When PtGe (Pnma) is measured, the volume is 16.08 Å³/atom (diffraction).
Q: What does HSE06+D3 give for MnP-type PtGe [Pnma]?
A: The mean atomic volume is 16 Å³/atom.

Experiment gives BPO4 (I-4) a volume of 10.38 Å³/atom (diffraction).
Q: What does rVV10 give for cristobalite-like BPO4?
A: The mean atomic volume is 11 Å³/atom.

Experimentally, K2CuNbS4 (Fddd) has a volume of 26.50 Å³/atom (diffraction).
Task: estimate the DFT (r2SCAN) result for orthorhombic K2CuNbS4 [Fddd].
Answer: mean atomic volume 27 Å³/atom

In the lab, Li2S (Fm-3m) shows a volume of 15.62 Å³/atom (diffraction).
Task: estimate the RPBE result for antifluorite Li2S [Fm-3m].
Answer: mean atomic volume 16 Å³/atom

Experimentally, NbC (Fm-3m) has a volume of 11.16 Å³/atom (diffraction).
Q: What does BLYP give for rock-salt NbC [Fm-3m]?
A: The mean atomic volume is 12 Å³/atom.

Task: estimate the DFT-PBE result for tetragonal ScAg2 [I4/mmm].
Answer: mean atomic volume 19 Å³/atom

Task: estimate the hybrid DFT (HSE06) result for orthorhombic BaLa2In2S7 [Pbam].
Answer: mean atomic volume 25 Å³/atom

As measured, SiP (Cmc21) has a volume of 20.64 Å³/atom (293 K, diffraction).
Task: estimate the hybrid DFT (HSE06) result for orthorhombic SiP.
Answer: mean atomic volume 23 Å³/atom

Task: estimate the r2SCAN+rVV10 result for LaIn3 [Pm-3m].
Answer: mean atomic volume 27 Å³/atom

In experiments on BiOI (P4/nmm), the volume is 24.16 Å³/atom (diffraction).
Task: estimate the r2SCAN+D3 result for matlockite-type BiOI.
Answer: mean atomic volume 25 Å³/atom

Experimentally, KMgF3 (Pm-3m) has a volume of 12.70 Å³/atom (diffraction).
Task: estimate the vdW-DF3-opt2 result for perovskite KMgF3.
Answer: mean atomic volume 13 Å³/atom

When BaBr2 (Pnma) is measured, the volume is 33.90 Å³/atom (diffraction).
Q: What does PET-OMATPES (a learned potential that was trained on r2SCAN), at its own relaxed structure and not DFT's give for PbCl2-type BaBr2?
A: The mean atomic volume is 34 Å³/atom.

When TmPt3 (Pm-3m) is measured, the volume is 16.48 Å³/atom (diffraction).
Task: estimate the DFT (LDA) result for TmPt3 [Pm-3m].
Answer: mean atomic volume 16 Å³/atom

Q: What does r2SCANh give for orthorhombic CaTaO2N [Pmc21]?
A: The mean atomic volume is 12 Å³/atom.

As measured, LuCd4O(BO3)3 (Cm) has a volume of 11.77 Å³/atom (293 K, diffraction).
Q: What does vdW-DF2 give for monoclinic LuCd4O(BO3)3 [Cm]?
A: The mean atomic volume is 13 Å³/atom.

When SrGa2O4 (P21/c) is measured, the volume is 14.42 Å³/atom (diffraction).
Q: What does DFT-PBEsol give for monoclinic SrGa2O4 [P21/c]?
A: The mean atomic volume is 14 Å³/atom.

Experiment gives CsInTe2 (C2/c) a volume of 42.56 Å³/atom (293 K, diffraction).
Task: estimate the DFT-PBEsol result for CsInTe2 [C2/c].
Answer: mean atomic volume 42 Å³/atom

Experimentally, Cs2Cd3Te4 (Ibam) has a volume of 37.08 Å³/atom (diffraction).
Q: What does vdW-DF3-opt2 give for orthorhombic Cs2Cd3Te4 [Ibam]?
A: The mean atomic volume is 38 Å³/atom.

Experiment gives LiBa4Ga5Se12 (P-421c) a volume of 27.35 Å³/atom (93 K, diffraction).
Q: What does hybrid DFT (HSE06) give for LiBa4Ga5Se12 [P-421c]?
A: The mean atomic volume is 28 Å³/atom.

As measured, Na2Se (Fm-3m) has a volume of 26.31 Å³/atom (diffraction).
Task: estimate the DFT (r2SCAN) result for antifluorite Na2Se [Fm-3m].
Answer: mean atomic volume 26 Å³/atom

As measured, SbTeI (C2/m) has a volume of 34.63 Å³/atom (diffraction).
Task: estimate the RPBE result for SbTeI [C2/m] (remark: it relaxed far from the starting structure).
Answer: mean atomic volume 52 Å³/atom

In experiments on InCl (P213), the volume is 29.56 Å³/atom (diffraction).
Task: estimate the DFT-PBEsol result for alpha-InCl.
Answer: mean atomic volume 27 Å³/atom

Q: What does DFT (LDA) give for B33 ZrPd?
A: The mean atomic volume is 18 Å³/atom.

Measurements on FeB (Pnma) find a volume of 8.23 Å³/atom (300 K, diffraction).
Q: What does revTPSS give for beta-FeB [Pnma]?
A: The mean atomic volume is 8 Å³/atom.